{"formula": "TiIn2Bi2As", "sg": "P-6m2", "xc": "PBE+D3(BJ)", "remark": "not the ground state", "magnetization M [μB per atom]": 0.2}
{"formula": "Cd8SSeTe6", "sg": "Pmm2", "xc": "PET-OMAD-S (machine-learned potential)", "bulk modulus B [GPa]": 43}
{"formula": "Ta3VC4", "sg": "Cmmm", "xc": "LAK", "calculated band-gap energy [eV]": 0.0}
{"formula": "Pt3HgO6", "sg": "Cmmm", "xc": "PBEsol", "calculated minimum direct band gap [eV]": 0.228}
{"formula": "CeCu2Ge2", "sg": "I4/mmm", "case": "(001) biaxial strain, ε = +2.25%", "xc": "LDA", "maximum spin magnetic moment on a single atom [μB]": 0.555, "lab value": "unstrained CeCu2Ge2 (I4/mmm): ordered moment 0.77 μB (polycrystal, for Ce, 1.5 K, neutron powder diffraction)"}
{"formula": "In3GaSb4", "sg": "R3m", "xc": "MACE-MPA-0 (machine-learned potential)", "lowest optical phonon frequency at Γ (imaginary shown as negative) [cm-1]": 29.41}
{"formula": "Al2PSb", "sg": "R3m", "case": "+1% biaxial strain in the (0001) plane, other dimensions held", "xc": "LDA", "lowest optical phonon frequency at Γ (imaginary shown as negative) [cm-1]": 76.47}
{"formula": "D022 VAl3", "xc": "PBEsol", "⟨v_F⟩ [10⁵ m/s]": 2.222}
{"formula": "ordered CdSe0.5Te0.5", "sg": "P3m1", "xc": "PBEsol+D3", "V/N [Å³/atom]": 30}
{"formula": "ordered PbSe0.5Te0.5", "sg": "R-3m", "xc": "PBE", "formation energy [eV/atom]": -0.5}
{"formula": "delafossite AgInO2", "sg": "R-3m", "xc": "PET-OMAD-S (machine-learned potential)", "lowest optical phonon frequency at Γ (imaginary shown as negative) [cm-1]": 79.84}
{"formula": "C15 ZrMn2", "xc": "MACE-MPA-0 (machine-learned potential)", "formation energy [eV/atom]": -0.2, "lab value": "ZrMn2 (P63/mmc): formation enthalpy -74.1 kJ/mol (powder, high-temperature direct synthesis calorimetry)"}